First-principles data

Q: What does PBE give for PrNi6Ge6 (P6/mmm)?
A: The ΔHf is -0.34 eV atom⁻¹.

Q: What does PBEsol give for CdNiSeTe (#8)?
A: The ΔHf is -0.21 eV atom⁻¹.

Q: What does PBE+U give for LiV5Cu6O12 (#5)?
A: The ΔHf is -1.63 eV atom⁻¹.

Task: estimate the r²SCAN result for Pt6GaAs (P4/mmm).
Answer: ΔHf -0.21 eV atom⁻¹

Task: estimate the SevenNet-0 (machine-learned potential) result for tetragonal ZnF2.
Answer: ΔHf -2.28 eV atom⁻¹
Experimentally, ZnF2 (P42/mnm) has a formation enthalpy of -764.4 kJ/mol (298 K, fluorine bomb calorimetry).

Q: What does LDA give for GaInAsSb (#160)?
A: The ΔHf is -0.17 eV atom⁻¹.

Task: estimate the LDA result for ordered MoSe0.25Te1.75 (#156).
Answer: ΔHf -0.36 eV atom⁻¹

Q: What does PET-OMAD-S (machine-learned potential) give for a 2D sheet of YSb3Te6?
A: The ΔHf is -0.41 eV atom⁻¹.

Task: estimate the SevenNet-0 (machine-learned potential) result for InGa2AlAs4 (Cm).
Answer: ΔHf -0.35 eV atom⁻¹

Q: What does PET-OMat-S (machine-learned potential) give for Ru2Cl3Br3 (Pm) (remark: doubtful: it includes the strain energy of another functional's geometry)?
A: The ΔHf is -0.61 eV atom⁻¹.

Q: What does PET-OMat-S (machine-learned potential) give for Fe2PtCo (#47)?
A: The ΔHf is -0.10 eV atom⁻¹.

Task: estimate the rev-vdW-DF2 result for ZrSn2S3Se3 (#8).
Answer: ΔHf -0.75 eV atom⁻¹

Task: estimate the PBE result for In4PbI6 (#55) (remark: doubtful: it includes the strain energy of another functional's geometry).
Answer: ΔHf -0.61 eV atom⁻¹

Q: What does SCAN give for ordered AlAs0.5Sb0.5 (#156) (remark: doubtful: it includes the strain energy of another functional's geometry)?
A: The ΔHf is -0.35 eV atom⁻¹.

Q: What does SevenNet-0 (machine-learned potential) give for NaLaHfPbO6 (#216)?
A: The ΔHf is -2.32 eV atom⁻¹.

Task: estimate the MACE-MPA-0 (machine-learned potential) result for BaSrHfTiO6 (F-43m).
Answer: ΔHf -3.38 eV atom⁻¹

Q: What does MACE-MPA-0 (machine-learned potential) give for Hf2ZrTaO8 (#21)?
A: The ΔHf is -3.45 eV atom⁻¹.

Task: estimate the PET-MAD-S 1.6 (machine-learned potential) result for PtCu3Al4 (#123).
Answer: ΔHf -0.39 eV atom⁻¹

Task: estimate the LDA result for Na2FeO3 (#36) (remark: doubtful: it includes the strain energy of another functional's geometry).
Answer: ΔHf -1.64 eV atom⁻¹

Task: estimate the PET-MAD-S 1.6 (machine-learned potential) result for NbTi3Si4 (#6).
Answer: ΔHf -0.78 eV atom⁻¹

Task: estimate the PBEsol result for Hg2AsI (#160).
Answer: ΔHf -0.13 eV atom⁻¹

Task: estimate the LDA result for AlB3N3P (#25) (remark: doubtful: it includes the strain energy of another functional's geometry).
Answer: ΔHf -0.72 eV atom⁻¹

Q: What does PBE give for TiTaMn4 (C2/m)?
A: The ΔHf is -0.24 eV atom⁻¹.

Q: What does MACE-MPA-0 (machine-learned potential) give for FeCo2PtNi4 (#99)?
A: The ΔHf is -0.05 eV atom⁻¹.

Task: estimate the optB86b-vdW result for MnFePd6 (P4/mmm) (remark: doubtful: it includes the strain energy of another functional's geometry).
Answer: ΔHf -0.13 eV atom⁻¹

Task: estimate the r²SCAN result for β-PtO2 (#58).
Answer: ΔHf -0.64 eV atom⁻¹
Experimentally, PtO2 (phase not stated) has a formation enthalpy of -134 kJ/mol (298 K).

Q: What does PBE+D4 give for Sb2Se3 (#12)?
A: The ΔHf is -0.21 eV atom⁻¹.
When Sb2Se3 (Pnma) is measured, the formation enthalpy is -128 kJ/mol (at 298.15 K, by direct synthesis calorimetry).

Q: What does PBE give for ordered Sn0.25Si0.25Ge0.5 (#115)?
A: The ΔHf is 0.07 eV atom⁻¹.

Q: What does PBE give for InGaNAs (#156)?
A: The ΔHf is 0.22 eV atom⁻¹.

Q: What does r²SCAN give for LiZr2S4 (C2/m)?
A: The ΔHf is -1.81 eV atom⁻¹.

Q: What does PBEsol give for ThCoGa4 (#63)?
A: The ΔHf is -0.53 eV atom⁻¹.

Q: What does PBE give for CdBe4Au3 (R3)?
A: The ΔHf is -0.02 eV atom⁻¹.